Computed values

- Na2InGaSe4 [I-4]: AM05 calculated band gap Eg 1.6 eV
- O₈SrTiV₂ [P3̄m1]: r2SCAN meta-GGA calculated minimum direct energy gap 2.655 eV
- β-BeO, -1% uniaxial strain along [100]: r2SCAN meta-GGA conduction-band effective mass 0.58 m0
- V₃Zn₂ [I4/mmm], +1.5% uniaxial strain along [110]: N12 calculated band gap Eg 0.0 eV
- BCOs₂ [P6̄m2]: DFT (PBEsol) (remark: doubtful: the average over energy may be far from the value at the Fermi level itself, and can even change the other way) density of states within about 0.4 eV of the Fermi energy 0.361 states/eV per atom
- FeSiY [Pnma]: HSE06 hybrid DFT calculated band gap Eg 0.0 eV
- Ba3Mn2S6 [I4/mmm], spins ferromagnetic: HSE06 hybrid DFT maximum atom-resolved spin moment 4.021 μB
- Cu₂NiTa [Pmmn]: DFT-LDA density of states within about 0.2 eV of the Fermi energy 0.554 states/eV per atom
- NiZn3Mn8O16 [P-4m2]: PBE+U unit-cell parameter a 6.185 Å, cell length c 8.164 Å
- Cl₆K₂Ta [Fm3̄m]: DFT-LDA calculated band gap Eg 0.0 eV
- Al₇Nb₂Ni₂Ta [Cm], -3% uniaxial strain along [010]: BEEF-vdW volume 15 Å3/atom
- Au₄Cd₃Sc₂ [P3̄m1]: HSEsol density of states within about 0.2 eV of the Fermi energy 0.415 states/eV per atom
- B₄Co₂Fe [Immm]: HSE06 hybrid DFT (remark: doubtful) volume 8 Å3/atom
- NbReS₈Zr₂ [Imm2]: DFT-LDA density of states within about 0.4 eV of the Fermi energy 0.325 states/eV per atom
- AsBiTe₃ [P2₁/m]: optB88-vdW (remark: doubtful: it includes the strain energy of another functional's geometry) enthalpy of formation -0.1 eV/atom
- Eu₂GeSnZn₂ [P6̄m2]: HSE06 hybrid DFT (remark: doubtful: it relaxed to a cell whose proportions differ from the given one's by over 8%) polycrystalline shear wave velocity 2.265 km/s, ΘD (elastic) 251.5 K
- FeLi₄P₂ [Immm]: HSE06 hybrid DFT density of states within about 0.2 eV of the Fermi energy 0.201 states/eV per atom, DOS spin polarization near EF 8.42 %, maximum atom-resolved spin moment 3.026 μB
- Co₂Cu₃Hf₃ [P6̄2m]: HSE06 hybrid DFT calculated band gap Eg 0.0 eV
- Si₄Sn [I4̄m2], -1% biaxial strain in the (001) plane: DFT (PBEsol) volume 22 Å3/atom
- MnSe [P3̄m1], -2% biaxial strain in the (0001) plane: LDA+U calculated band gap Eg 1.8 eV [observed: unstrained MnSe (NaCl type, Fm-3m): band gap 2.5 eV]
- Mo₃Ta₃W₂ [Immm], +1.6% uniaxial strain along [010]: DFT (PBEsol) calculated band gap Eg 0.0 eV
- BrCl₂Li₂Rb [Immm], -1.6% uniaxial strain along [010]: HSE06 hybrid DFT conduction-band effective mass 0.40 m0
- Ru₄Ta₃Zn [R3̄m]: DFT-LDA (remark: doubtful: it includes the strain energy of another functional's geometry) enthalpy of formation -0.4 eV/atom
- PbSnO3 [I4/mcm]: r2SCAN meta-GGA volume 14 Å3/atom [observed: PbSnO3 (Fd-3m): volume 15.39 Å³/atom (diffraction)]
- scheelite LuNbO4 [I41/a]: HSE06 hybrid DFT density ρ 7.660 g/cc, avg. NN distance rNN 1.936 Å, unit-cell parameter a 5.145 Å, cell length c 10.87 Å, mean bond length between the Nb site and its 4 nearest neighbours 1.863 Å
- O₄ScTa [Cmmm], +1% uniaxial strain along [010]: DFT (PBEsol) wavenumber of the lowest-lying optical phonon at the Brillouin zone centre (negative if imaginary) 31.80 1/cm, ⟨ε∞⟩ 5.330, long-wavelength index of refraction (isotropic average) 2.309
- Bi₂GaS₆Sb [R3m]: r2SCAN+D3(BJ) volume 24 Å3/atom
- CdPb₂S₆Sn₃ [C2/m]: WC (remark: doubtful) directional harmonic mean hole mass ⟨1/mh*⟩⁻¹ 0.206 m0
- CS2 [Pnma]: r2SCAN+D3(BJ) enthalpy of formation 0.2 eV/atom
- Ba2MnO4 [I4/mmm]: DFT (PBEsol) volume 14 Å3/atom
- CGaTi₃ [Pm3̄m]: DFT-LDA density of states within about 0.2 eV of the Fermi energy 0.590 states/eV per atom, GH 107.0 GPa, VRH Young's modulus 267.4 GPa, elastic stiffness constant C11 375.9 GPa, elastic stiffness constant C12 78.31 GPa, elastic stiffness constant C44 85.64 GPa
- CCa₂IrZn [P4/mmm], at 10 GPa: HSE06 hybrid DFT density of states within about 0.2 eV of the Fermi energy 0.321 states/eV per atom